{"formula": "HfSnSe₄", "sg": "Cmmm", "xc": "GGA-PBE", "density ρ [g cm⁻³]": 6.167, "mean nearest-neighbor separation [Å]": 2.668, "a-axis lattice constant [Å]": 9.004, "lattice constant b [Å]": 9.208, "lattice constant c [Å]": 3.982, "average of the 3 shortest interatomic distances from the Se site [Å]": 2.704}
{"formula": "MgAl₂HfO₆", "sg": "R32", "xc": "GGA-PBE", "density ρ [g cm⁻³]": 6.093, "mean nearest-neighbor separation [Å]": 1.921, "a-axis lattice constant [Å]": 5.140, "lattice constant c [Å]": 12.60, "average of the 3 shortest interatomic distances from the Hf site [Å]": 2.000}
{"formula": "Ir₂NiCuAl₈", "sg": "C222", "xc": "GGA-PBEsol", "density ρ [g cm⁻³]": 6.710, "mean nearest-neighbor separation [Å]": 2.523, "a-axis lattice constant [Å]": 5.035, "lattice constant b [Å]": 8.426, "lattice constant c [Å]": 8.430, "average of the 10 shortest interatomic distances from the Ni site [Å]": 2.524}
{"formula": "CsPbF3", "sg": "I4/mcm", "xc": "GGA-PBE", "density ρ [g cm⁻³]": 5.698, "mean nearest-neighbor separation [Å]": 2.602, "a-axis lattice constant [Å]": 6.855, "lattice constant c [Å]": 9.852, "shortest distance between lead and a neighbouring atom [Å]": 2.463, "measured": "CsPbF3 (Pm-3m): density 6 g/cm³"}
{"formula": "rhombohedral potassium niobate", "xc": "GGA-PBE", "density ρ [g cm⁻³]": 4.453, "mean nearest-neighbor separation [Å]": 2.069, "a-axis lattice constant [Å]": 5.737, "lattice constant c [Å]": 7.065, "average of the 6 shortest interatomic distances from the K site [Å]": 2.826, "measured": "KNbO3 (Amm2): density 4630 kg/m³ (single crystal)"}
{"formula": "CsAu₃S₂", "sg": "P3̄m1", "xc": "r²SCAN", "density ρ [g cm⁻³]": 7.265, "mean nearest-neighbor separation [Å]": 2.576, "a-axis lattice constant [Å]": 6.315, "lattice constant c [Å]": 5.214, "average of the 2 shortest interatomic distances from the Au site [Å]": 2.325, "measured": "a = 6.192 Å (single crystal, single-crystal diffraction)"}
{"formula": "ordered Ge₀.₂Si₀.₈C", "sg": "R3m", "xc": "GGA-PBE", "density ρ [g cm⁻³]": 3.756, "mean nearest-neighbor separation [Å]": 1.903, "a-axis lattice constant [Å]": 3.127, "lattice constant c [Å]": 38.38, "average of the 4 shortest interatomic distances from the Ge site [Å]": 1.958}
{"formula": "α-manganese telluride", "xc": "GGA-PBE", "remark": "not the ground state", "density ρ [g cm⁻³]": 6.657, "mean nearest-neighbor separation [Å]": 2.849, "a-axis lattice constant [Å]": 4.222, "lattice constant c [Å]": 5.898, "average of the 8 shortest interatomic distances from the Mn site [Å]": 2.874, "measured": "density 6 g/cm³ (hexagonal, 298 K), a = 4.148 Å (hexagonal alpha (NiAs type), powder XRD refinement)"}
{"formula": "half-Heusler NiMnSb", "sg": "F4̄3m", "case": "uniaxially strained by +1.2% along [001]", "xc": "GGA-PBEsol", "density ρ [g cm⁻³]": 7.917, "mean nearest-neighbor separation [Å]": 2.522, "shortest bond length from Mn to its first coordination sphere [Å]": 2.522, "largest Mn–ligand distance in the first coordination shell [Å]": 2.522, "strain averaged over the two transverse directions [%]": -0.398, "measured": "unstrained NiMnSb (C1_b half-Heusler, F-43m): density 7.53 g/cm³"}
{"formula": "Hf2TaNbC4", "sg": "P4mm", "xc": "GGA-PBE", "density ρ [g cm⁻³]": 11.89, "mean nearest-neighbor separation [Å]": 2.250}
{"formula": "Ag₂CdPb", "sg": "F4̄3m", "xc": "r²SCAN", "density ρ [g cm⁻³]": 10.25, "mean nearest-neighbor separation [Å]": 3.043, "a-axis lattice constant [Å]": 7.027, "average of the 8 shortest interatomic distances from the Ag site [Å]": 3.043}
{"formula": "Ca2MgWO6", "sg": "Fm-3m", "xc": "r²SCAN", "density ρ [g cm⁻³]": 5.391, "mean nearest-neighbor separation [Å]": 2.085, "a-axis lattice constant [Å]": 7.794, "average of the 12 shortest interatomic distances from the Ca site [Å]": 2.756}
{"formula": "VCoSi", "sg": "F-43m", "case": "+3% biaxial strain in the (001) plane", "xc": "r²SCAN", "density ρ [g cm⁻³]": 5.661, "mean nearest-neighbor separation [Å]": 2.361, "shortest bond length from Si to its first coordination sphere [Å]": 2.361, "largest Si–ligand distance in the first coordination shell [Å]": 2.361, "out-of-plane strain normal to (001) [%]": -2.075}
{"formula": "LaLuTa₂O₈", "sg": "P2", "xc": "GGA-PBE", "density ρ [g cm⁻³]": 8.402, "mean nearest-neighbor separation [Å]": 2.000, "a-axis lattice constant [Å]": 5.195, "lattice constant b [Å]": 5.714, "lattice constant c [Å]": 5.378, "lattice parameter β (conventional cell) [°]": 95.73}
{"formula": "rhombohedral BiI3", "sg": "R-3", "xc": "PBE+D3(BJ)", "density ρ [g cm⁻³]": 5.806, "mean nearest-neighbor separation [Å]": 3.089, "a-axis lattice constant [Å]": 7.525, "lattice constant c [Å]": 20.64, "average of the 6 shortest interatomic distances from the Bi site [Å]": 3.096, "measured": "density 5.88 g/cm³ (290.65 K), a = 7.5 Å"}
{"formula": "KI", "sg": "Fm-3m", "case": "-1% uniaxial strain along [110]", "xc": "GGA-PBEsol", "density ρ [g cm⁻³]": 3.205, "mean nearest-neighbor separation [Å]": 3.501, "shortest bond length from K to its first coordination sphere [Å]": 3.501, "largest K–ligand distance in the first coordination shell [Å]": 3.509, "strain averaged over the two transverse directions [%]": 0.344, "measured": "unstrained KI (Fm-3m): density 3.13 g/cm³ (theoretical density)"}